Calculated properties

compound, symmetry, lab value, method, result
C13H11NO5, #2, -, r2SCAN+rVV10, shear modulus 5.7 GPa; Young's modulus 15.2 GPa; Poisson ratio 0.34; density 1.53 g/cm³; hydrostatic bulk modulus 13.0 GPa; universal anisotropy index 16
LiMgVO4, #63, "band gap 3.43 eV (powder, UV-Vis diffuse reflectance)", HSE06, calculated band gap 5.06 eV
SrRh2As2, #129, -, r²SCAN, plasma frequency 4.08 eV; rms Fermi velocity 4.85 ×10⁵ m/s; resistivity times mean free path 15.2 ×10⁻¹⁶ Ω m²; lowest plasma frequency 2.50 eV; highest plasma frequency 4.68 eV; resistivity times mean free path along best axis 11.4 ×10⁻¹⁶ Ω m²
RbBa2PuI8, P2/m, -, r2SCAN+U, field gradient Vzz (Rb) 2.48 ×10²¹ V/m²; field gradient's asymmetry (Rb) 0.84; quadrupole coupling size (Rb) 8.01 MHz; highest NQR line (Rb) 4.45 MHz; field gradient Vzz (Ba) 3.02 ×10²¹ V/m²; field gradient's asymmetry (Ba) 0.93
Rb2Li2ThTe4, #12, -, r2SCAN+rVV10, electron density of states mass 1.8 m_e; effective density of conduction states at 300 K 6.2e+19 per cm³; distance to the next conduction band 0.85 eV; hole mass 1.2 m_e; hole density of states mass 2.5 m_e; effective density of valence states at 300 K 9.9e+19 per cm³
La2Co5Zn5, #47, -, r²SCAN, mean Bader basin volume (La) 21.0 Å³; mean Bader basin volume (Co) 15.5 Å³; mean Bader basin volume (Zn) 14.8 Å³
K3BAs2, C2/c, -, r2SCAN+rVV10 shifted to the HSE06 gap, refractive index at 589 nm (along b) 2.08; refractive index at 589 nm (at 50° from c) 2.08; refractive index at 589 nm (at 28° from a) 3.24
silver difluoride, #64, -, r2SCAN+rVV10, nearest neighbours (Ag–F) 2.09 Å
Er2Fe3Si5, #128, -, r²SCAN, states at the Fermi level 0.31 per eV per atom
BaAgB9O15, #161, -, r²SCAN, calculated least direct gap 4.40 eV
UTiBr6, #12, -, r2SCAN+U+rVV10, volume 31.3 Å³/atom
L21 Ni2TiSn, -, -, r²SCAN, interband ε2 (3 eV) 28; interband ε2 (5 eV) 8.2